Computed values

r²SCAN run on TiCu4Ag in F-43m finished: calculated density = 8.63 g/cc, ΔE vs. competing phases = 39 meV per atom, atomization energy per atom = 3.89 eV per atom, density of states at the Fermi level = 0.82 per eV per atom
r²SCAN run on Mn2Cu3Ba4O4S4 in Ibam finished: formation energy = -1.84 eV per atom
r2SCAN+U run on Ti2VP3O12 in Cmcm finished: shear modulus G = 68 GPa, elastic modulus = 168 GPa
HSE06+D3 run on lanthanum platinum iodide La4Pt2I3 in P-3m1 finished: calculated density = 7.61 g/cc, ΔE vs. competing phases = 42 meV per atom
r²SCAN run on ZnZrN2 in Pna21 finished: formation energy = -1.06 eV per atom
AMSET without the carriers' screening of phonons (r2SCAN's bands fitted to HSE06's, with spin-orbit coupling) run on scandium carbide Sc4C3 in I-43d finished: electron mobility at 300 K (AMSET) = 232 cm²/Vs, peak n-type thermoelectric power factor S²σ at 300 K from AMSET = 16.3 μW/(cm K²), Seebeck coefficient calculated with AMSET at 300 K and an electron concentration of 10¹⁹ cm⁻³ = -241 μV K⁻¹, maximum n-type thermoelectric figure of merit at 300 K for an assumed κ_L = 0.41, electron drift mobility along the second-best axis at T = 300 K from AMSET = 232 cm²/Vs, inverse electron lifetime due to polar phonons in the impurity-free crystal at 300 K = 17.0 per ps
the Bethe-Salpeter equation (on r2SCAN's bands) run on ZrGe2O6 in P-31m finished: BSE-calculated electron–hole binding energy of the lowest-lying spin-singlet exciton = 0.781 eV, exciton singlet–triplet splitting = 12.2 meV, oscillator strength f of the lowest-energy bright exciton, maximized over light polarization = 0.4 per nm³, total oscillator strength density of the lowest-lying bright exciton = 0.28 per nm³, energy difference ΔE between the first non-dark singlet state and the lowest singlet state = 56 meV, first bright exciton energy above S_1 = 56 meV
strained cells' stresses (r2SCAN) run on MgZnSi2As4 in I-4 finished: longitudinal elastic stiffness given to AMSET = 122 GPa
HSE06 run on potassium strontium silver telluride KSrAg2Te4 in Cc finished: volume = 30.7 Å³/atom
r2SCAN+rVV10 run on lanthanum palladium hydride LaPd3H6 in R3, (11-20) slab finished: surface energy γ = 0.90 J/m2
r²SCAN run on NaGeSbTe3 in P3m1, (11-20) slab finished: surface energy γ = 0.33 J/m2
HSE06+D3 run on InS in P63/mmc finished: net spin moment = 0.00 μ_B/atom
PBEsol run on α-WB in I41/amd, (110) surface finished: electron work function = 4.83 eV
strained cells' stresses (r2SCAN) run on Li2SrSiO4 in P3121 finished: longitudinal elastic stiffness given to AMSET = 180 GPa
r2SCAN+rVV10 run on Tl4As2S5 in Cm finished: calculated density = 6.32 g/cc, ΔE vs. competing phases = 38 meV per atom, atomization energy per atom = 3.14 eV per atom
r²SCAN run on La-Fe-Al compound LaFeAl4 in Pmma finished: intermediate principal plasma energy normalized to the largest = 0.79, solar absorptance of a flat surface = 44 %, T_vis (daylight, 200 nm thick film) = 0.00 %, plasmonic quality factor −ε_1/ε_2 at 555 nm = 0.00, reflectivity R(λ = 555 nm) = 53 %, polarization contrast in reflectance at 555 nm = 5 points
HSE06 run on cesium copper hafnium telluride CsCuHfTe3 in Cmcm finished: calculated band gap = 0.38 eV
r²SCAN run on YInO3 in Pnma finished: formation energy = -2.82 eV per atom
G₀W₀@r2SCAN run on tantalum niobium carbide Ta4Nb2C5 in C2/m finished: inelastic lifetime τ of 2 eV electrons in the G0W0 approximation = 9.4 fs, electron λ_inel (2 eV, G₀W₀) = 3.6 nm, electron λ_inel (5 eV, G₀W₀) = 0.7 nm, G0W0 hole lifetime at 2 eV = 11.4 fs, G0W0 hole inelastic mean free path at 2 eV = 5.3 nm
r2SCAN+U run on MnNaAsO4 in Pnma finished: volume = 12.8 Å³/atom; vs observed: volume 12.76 Å³/atom (diffraction)
PBEsol run on NiGa5 in I4/mcm finished: formation energy = -0.21 eV per atom
HSE06 run on lutetium osmium gallium antimonide Lu3Os3Ga8Sb in Pm-3m (remark: without scattering by electrons; metallic, and in good metals electrons carry most of the heat; the lattice part leaves out scattering by electrons, so may be too high) finished: κ_lat (a axis, 300 K, HSE06 BTE) = 2.71 W/m·K, HSE06-BTE κ_l ∥ b at 300 K = 2.71 W/m·K, κ_L along c at 300 K (HSE06, phonon BTE) = 2.71 W/m·K, average isotopically pure lattice thermal conductivity at 300 K (BTE, HSE06) = 2.72 W/m·K, lattice thermal conductivity along the most conductive direction at 300 K from the Boltzmann transport equation with HSE06 = 2.71 W/m·K
r²SCAN run on Hf4C3N in R-3m finished: lowest principal value of ρ_e-ph at 300 K from the r2SCAN functional = 11.28 micro-ohm cm, ratio of the largest to the smallest principal resistivity calculated with r2SCAN = 1.91, electrical resistivity due to phonon scattering at 77 K, calculated with Ziman's formula and the r2SCAN functional = 1.18 micro-ohm cm, temperature coefficient of the phonon-limited resistivity at 300 K in r2SCAN = 0.489 % per K, τ_Drude (300 K, r2SCAN) = 16.5 fs, ħω_p (r²SCAN) = 4.70 eV
r²SCAN run on scandium titanium nitride Sc2TiN3 in I4/mmm finished: percentage of the positive CTE contribution offset by negative-Grüneisen modes at 300 K (r2SCAN) = 0.00 %, mean linear thermal expansion coefficient at 300 K within the full quasi-harmonic approximation (r2SCAN) = 8.4 10⁻⁶/K, mean thermal pressure coefficient over 300–1000 K (r2SCAN) = 6.55 MPa/K